DFT results

DFT (PBE) run on HfNi2Si2 (space group I4/mmm, #139), -1.2% (001) biaxial strain finished: mean atomic volume = 13 Å³ per atom
DFT (PBE) run on tetragonal perovskite BaTiO3, at p = 4 GPa finished: enthalpy relative to the Pm-3m phase = -4.96 meV per atom
DFT (PBEsol) run on TiSiO4 (space group C2), +4.5% uniaxial strain along [001] finished: mean atomic volume = 19 Å³ per atom
PBE+D3(BJ) run on rock-salt NaF (space group Fm-3m, #225) finished: bulk modulus = 52 GPa; vs measured: bulk modulus 49 GPa (cubic, 293 K, polycrystal average from single-crystal data)
DFT (PBEsol) run on Li2S3 (space group Cmc21, #36) finished: lowest ω_opt(Γ) (< 0 if imaginary) = 62.83 cm-1, mean electronic dielectric constant ε∞ = 5.887, directionally averaged long-wavelength refractive index = 2.426
r2SCAN meta-GGA run on La2ScAlO6 (space group P4/mmm) finished: ΔEf = -3.7 eV per atom
PET-OMAD-S (machine-learned potential) run on ZnInPS (space group R3m, #160) finished: bulk modulus = 66 GPa
r2SCAN+D3(BJ) run on Bi2SeTe2 (space group R3m) finished: mean atomic volume = 33 Å³ per atom
DFT (PBE) run on ZrSnS4, nanosheet, uniaxial ΔL/L0 = +2% along the in-plane direction orthogonal to a shortest lattice vector finished: lattice parameter a = 3.666 Å, lattice constant b = 6.606 Å, mean nearest-neighbor separation = 2.569 Å, distance between the outermost atomic planes = 2.901 Å, shortest S nearest-neighbour distance = 2.565 Å, longest S–X distance (X = first-shell neighbor) = 2.673 Å
AM05 run on MnFePdNi5 (space group Amm2, #38) (remark: doubtful: it includes the strain energy of another functional's geometry) finished: ΔEf = 0.0 eV per atom
SCAN run on CdHgSbCl (space group P3m1) finished: DOS within ~0.2 eV of EF = 0.217 states/eV per atom, average vF = 3.772 10⁵ m/s
DFT (PBE) run on Na6Cl5I (space group Cmmm, #65), +1% (001) biaxial strain finished: calculated smallest direct gap = 4.675 eV
DFT (PBE) run on HfNb2TaSi4 (space group Pmm2) finished: calculated electronic band gap = 0.0 eV
DFT (PBEsol) run on PdPtCo2O4 (space group C2/m, #12), +3% (100) biaxial strain (remark: doubtful) finished: strain energy = 21.05 meV per atom
r2SCAN meta-GGA run on SnFeGe (space group Ima2, #46), alternating spin-up and spin-down (110) planes (remark: doubtful: it includes the strain energy of another functional's geometry) finished: energy relative to the ferromagnetically initialized state = 166.0 meV per Fe atom
optB88-vdW run on CdMn2SiO6 (space group P-3m1, #164) (remark: not the ground state) finished: largest on-site spin moment = 3.514 μB
DFT (PBE) run on ordered Li3OCl0.5I0.5 (space group P4/mmm, #123) finished: mass density = 2.997 g/cm³, mean nearest-neighbor separation = 2.150 Å, lattice parameter a = 4.023 Å, length of lattice vector c = 8.079 Å, average distance from the Li site to its 2 nearest neighbors = 2.014 Å
DFT-LDA run on VSnS4 (space group P2/m, #10), -3% (100) biaxial strain finished: DOS within ~0.2 eV of EF = 0.476 states/eV per atom, spin polarization P close to the Fermi level = 42.72 %, largest on-site spin moment = 0.742 μB
SevenNet-l3i5 (machine-learned potential) run on GeSiO4 (space group Cmmm), +1.6% biaxial strain in the (001) plane, other dimensions held finished: lowest ω_opt(Γ) (< 0 if imaginary) = 200.9 cm-1
SevenNet-l3i5 (machine-learned potential) run on ordered Cd0.25Hg0.25Zn0.5S (space group P3m1, #156), P3m1 chemical order, 10% hetero-pairs finished: mean atomic volume = 23 Å³ per atom
SevenNet-l3i5 (machine-learned potential) run on FeCo2Pt (space group Cm, #8) finished: bulk modulus = 194 GPa
DFT (PBEsol) run on RuNiAl4 (space group R-3m, #166), +1% (10-10) biaxial strain finished: DOS within ~0.2 eV of EF = 0.545 states/eV per atom, strain energy = 1.624 meV per atom, mean in-plane normal stress in the tension-positive convention = 1.723 GPa
r2SCAN meta-GGA run on Ba3AsPO8 (space group R3m, #160), uniaxially strained by +4.5% along [0001], zero transverse strain finished: mh* (harmonic average over directions) = 3.059 m_0, strain energy = 11.37 meV per atom, applied uniaxial stress (σ > 0 for tension) = 5.238 GPa
DFT (PBEsol) run on rutile TiO2 (space group P42/mnm, #136) (remark: doubtful) finished: εs = 450; vs measured: static permittivity 85 (rutile, microwave substrate)
PET-OMAD-S (machine-learned potential) run on Hg4SnSeTe4 (space group R3m, #160) (remark: without LO-TO splitting) finished: highest-frequency Γ mode without LO–TO splitting = 135 cm-1
DFT (PBEsol) run on ordered GeZr0.5Ti0.5O3 (space group P4/mmm, #123) (remark: doubtful) finished: mh* (harmonic average over directions) = 1.577 m_0
HSE06 hybrid DFT run on InAlO3 (space group R-3c, #167), cell parameters taken from YAlO3 finished: calculated smallest direct gap = 3.502 eV
DFT (PBE) run on orthorhombic ZnGeN2 (space group Pna21, #33), +1% (001) biaxial strain finished: longest Zn–X distance (X = first-shell neighbor) = 2.090 Å, strain perpendicular to the (001) plane = -0.457 %
GFN1-xTB (tight binding) run on BN (space group P-6m2, #187), +2.25% shear, axes [1-100] and [0001] finished: calculated smallest direct gap = 3.952 eV; vs measured: BN (hexagonal (layered), P63/mmc): smallest direct gap 6.42 eV (film, 300 K, photocurrent excitation spectroscopy)
PET-OMat-S (machine-learned potential) run on Hf2ZrMoN4 (space group P2/m, #10) (remark: without LO-TO splitting) finished: highest-frequency Γ mode without LO–TO splitting = 546 cm-1
DFT (PBEsol) run on tetragonal PbTiO3, +2% (001) biaxial strain (remark: doubtful) finished: mean in-plane normal stress in the tension-positive convention = 3.791 GPa
DFT (PBEsol) run on ordered Ba0.5Sr0.5TiO3 (space group Amm2, #38) (remark: doubtful) finished: mh* (harmonic average over directions) = 1.136 m_0